formula & symmetry & theory & result & measured \\
\hline
ScTaP2 & R3m & r²SCAN & sunlight absorbed by an opaque piece 50 %; daylight through a 10 nm film 25 %; width of hyperbolic range 0.00 eV; mean interband ε2 from 800 to 2500 nm 19 & - \\
Cs2 Lu1 P2 S7 & C2, no. 5 & r2SCAN+rVV10 & calculated band gap 2.60 eV & - \\
Bi$_3$O$_7$Pd & C222$_1$, #20 & r²SCAN & mean Bader charge (Bi) 2.05 e; mean Bader charge (Pd) 1.52 e; mean Bader charge (O) -1.10 e & - \\
AuCl$_3$Fr$_4$ & Cmmm, #65 & HSE06 & calculated least direct gap 3.90 eV; calculated band gap with spin-orbit coupling 3.55 eV; calculated least direct gap with spin-orbit coupling 3.81 eV & - \\
I$_8$K$_3$PbRb$_3$ & R$\bar{3}$m, #166 & r2SCAN+rVV10 & electrons per atom (filled shells, Rb 4p) 6.0; band centre from the valence band top (filled shells, Rb 4p) -9.77 eV; electrons per atom (filled shells, K 3p) 6.0; band centre from the valence band top (filled shells, K 3p) -12.60 eV; electrons per atom (filled shells, Pb 6s) 2.0; band centre from the valence band top (filled shells, Pb 6s) -6.50 eV & - \\
LaNpO$_6$Sc & P$\bar{3}$1c, #163 & r²SCAN & bulk modulus 124 GPa & - \\
RbAg2SbS4 & I-42m & r2SCAN+rVV10 & volume 25.3 Å³/atom & RbAg2SbS4 (P3221): volume 26.49 Å³/atom (diffraction) \\
ordered Ta$_{0.8}$Nb$_{0.2}$Ru & P4/mmm, #123 & r²SCAN & net magnetic moment 0.03 μB/atom & - \\
Na2LiIrH6 & P-3m1 & r²SCAN & volume 11.7 Å³/atom & - \\
CuIrTi$_6$ & I4/mmm, #139 & r²SCAN & nearest neighbours (Ti–Cu) 2.66 Å; nearest neighbours (Ti–Ir) 2.66 Å; nearest neighbours (Ti–Ti) 2.83 Å & - \\
Ce1 I6 K2 & R-3, no. 148 & r2SCAN+rVV10 & hole mass (in the ab plane) 5.0 m_e; hole mass (along c) 2.8 m_e & - \\
Rb3Na3MgI8 & R-3m & r2SCAN+rVV10 & energy above hull 35 meV/atom; cohesive energy 2.78 eV/atom; density 3.67 g/cm³; formation energy with spin-orbit coupling -1.473 eV/atom & - \\
Sc6As5Se & C2/m & r²SCAN & formation energy -1.67 eV/atom & - \\
Ca$_3$Ce$_2$N$_6$Pa & C2/m, #12 & r²SCAN & formation energy -1.62 eV/atom & - \\
ordered PbZr$_{0.75}$Ti$_{0.25}$O$_3$ & I4mm, #107 & r2SCAN shifted to the HSE06 gap & refractive index at 589 nm (across c) 2.43; refractive index at 589 nm (along c) 2.42 & - \\
LaFe2GeP & I4mm & r²SCAN & field gradient Vzz (Ge) 9.76 ×10²¹ V/m²; field gradient's asymmetry (Ge) 0.20; quadrupole coupling size (Ge) 46.2 MHz; highest NQR line (Ge) 7.68 MHz; field gradient Vzz (P) 5.13 ×10²¹ V/m²; field gradient's asymmetry (P) 0.15 & - \\
BaLaMnO$_6$Sn & Cm, #8 & r2SCAN+U & magnetisation 0.35 T & - \\
C2H2AgN3 & P-1 & r2SCAN+rVV10 & mean Bader basin volume (Ag) 22.2 Å³; mean Bader basin volume (C) 8.1 Å³; mean Bader basin volume (N) 12.6 Å³; mean Bader basin volume (H) 7.1 Å³ & - \\
AgMnO4 & P21/c & r²SCAN & electron density of states mass 3.5 m_e; effective density of conduction states at 300 K 1.6e+20 per cm³; distance to the next conduction band 0.00 eV; hole mass 1.8 m_e; hole density of states mass 3.6 m_e; effective density of valence states at 300 K 1.7e+20 per cm³ & - \\
Cu$_5$Mn & C2/m, #12 & r²SCAN & mean Bader charge (Mn) 0.67 e; mean Bader charge (Cu) -0.13 e & - \\
SnB2O3F2 & P31m & r2SCAN shifted to the HSE06 gap & refractive index at long wavelengths 1.80; electronic permittivity 3.24; refractive index at 589 nm 1.83; birefringence at long wavelengths 0.015; birefringence at 589 nm 0.017; Abbe number 39 & - \\
BaMnNd$_2$S$_5$ & I4/mcm, #140 & r²SCAN & shear modulus 33.0 GPa; Young's modulus 84.4 GPa; Poisson ratio 0.28; density 4.94 g/cm³; hydrostatic bulk modulus 63.2 GPa; universal anisotropy index 0.09 & - \\
Nb$_{14}$PtRu & Cmmm, #65 & r²SCAN & bulk modulus 193 GPa & - \\
B$_6$Co$_{12}$Tb & R$\bar{3}$m, #166 & r²SCAN & elastic constant (C11) 368 GPa; elastic constant (C12) 159 GPa; elastic constant (C13) 127 GPa; elastic constant (C33) 396 GPa; elastic constant (C44) 131 GPa; elastic constant (C14) -22.7 GPa & - \\